Simulation summary

When Y$_3$Ni$_2$CuAl$_3$ [P$\bar{6}$2m] is calculated with PBEsol, the mean atomic volume is 17.9 Å3/atom.
We ran SevenNet-l3i5 (machine-learned potential) on FePb$_2$ [I4/mcm] and found that its mean atomic volume is 22.3 Å3/atom.
When Ag$_2$CuAsSe$_4$ [C2] is calculated with PET-OMat-S+D3(BJ) (machine-learned potential), the mean atomic volume is 23.9 Å3/atom.
When Sc$_2$SbS [Pnma] is calculated with PBEsol, the mean atomic volume is 21.3 Å3/atom.
We ran PBEsol+D3 on wurtzite LiBr and found that its mean atomic volume is 23.7 Å3/atom. Experimentally, LiBr (Fm-3m) has a volume of 20.81 Å³/atom (diffraction).
We ran PBEsol on Na$_4$AlGaF$_{10}$ [C2/m] (remark: doubtful: it relaxed to a cell whose proportions differ from the given one's by over 8%) and found that its mean atomic volume is 12.7 Å3/atom.
When Ag$_4$Cu$_3$ [I4/mmm] is calculated with PBEsol, the mean atomic volume is 14.4 Å3/atom.
When CaMg$_2$PBi [P3m1] is calculated with HSE06, the mean atomic volume is 25.6 Å3/atom.
When Sc$_2$W$_2$C$_3$ [C2/m] is calculated with r2SCAN, the mean atomic volume is 12.9 Å3/atom.
When In$_2$CdGeSe$_4$ [I$\bar{4}$2m] is calculated with MACE-MPA-0 (machine-learned potential), the mean atomic volume is 27.9 Å3/atom.
We ran r2SCAN on RuInPb [Imma] and found that its mean atomic volume is 22.5 Å3/atom.
We ran r2SCAN on ScCo$_2$Al [Pm$\bar{3}$m] (remark: doubtful: the cells may be in different spin or electronic states, so their differences needn't come from the stated change) and found that its mean atomic volume is 13.0 Å3/atom.
We ran PET-MAD-S 1.6 (machine-learned potential) on Mg$_2$Sc$_3$Hf [P4/mmm] and found that its mean atomic volume is 23.6 Å3/atom.
When SnS$_2$ [Fd$\bar{3}$m] is calculated with LDA, the mean atomic volume is 22.7 Å3/atom.
We ran WC on RbLaS2 [R-3m] and found that its mean atomic volume is 30.0 Å3/atom. Experiment gives it a volume of 30.54 Å³/atom (293 K, diffraction).
We ran PBEsol on V$_7$Mo$_2$ [C2/m] and found that its mean atomic volume is 13.4 Å3/atom.
When CoTeI [C2/m] is calculated with LDA, the mean atomic volume is 24.3 Å3/atom.
When TaNb$_2$Co$_9$ [R$\bar{3}$m] is calculated with MACE-MPA-0 (machine-learned potential), the mean atomic volume is 12.2 Å3/atom.
When Sc2Cu4Ni2Ge [C2/m] is calculated with r2SCAN, the mean atomic volume is 13.9 Å3/atom.
When CuZrF$_6$ [C2/m] is calculated with HSE06 (remark: doubtful), the mean atomic volume is 16.5 Å3/atom.
We ran r2SCAN on AuCu$_2$NiSn$_2$ [C2/m] and found that its mean atomic volume is 16.3 Å3/atom.
When W$_2$RuNi [I4/mmm] is calculated with MACE-MPA-0 (machine-learned potential), the mean atomic volume is 14.2 Å3/atom.
When Ca$_3$InO [P6$_3$/mmc] is calculated with MACE-MPA-0 (machine-learned potential), the mean atomic volume is 24.6 Å3/atom.
When Pd2Bi2TeSe [P21] is calculated with PBEsol, the mean atomic volume is 23.3 Å3/atom.
We ran r2SCAN on ordered MgTe$_{0.5}$Se$_{0.5}$ [P4/mmm] and found that its mean atomic volume is 23.5 Å3/atom.
When Ba$_2$GaSe [P2$_1$/m] is calculated with PBEsol, the mean atomic volume is 35.9 Å3/atom.
When Na$_2$ScSbSe$_4$ [P2/m] is calculated with vdW-DF, the mean atomic volume is 26.2 Å3/atom.
We ran r²SCAN+D3(BJ) on Sb$_2$TeSe$_2$ [C2/m] and found that its mean atomic volume is 29.1 Å3/atom. Experiment gives Sb2TeSe2 (R3m) a volume of 28.79 Å³/atom (diffraction).
When MnNiGe [Cmcm] is calculated with PBEsol, the mean atomic volume is 12.0 Å3/atom.
When Y$_2$ZnIn [Fm$\bar{3}$m] is calculated with MACE-MPA-0 (machine-learned potential), the mean atomic volume is 25.0 Å3/atom.
We ran r²SCAN+rVV10 on PtNi$_2$Te$_3$SeS$_2$ [P1] and found that its mean atomic volume is 20.0 Å3/atom.
We ran SevenNet-l3i5 (machine-learned potential) on La2Pt3MnSi4 [P-4m2] and found that its mean atomic volume is 18.2 Å3/atom.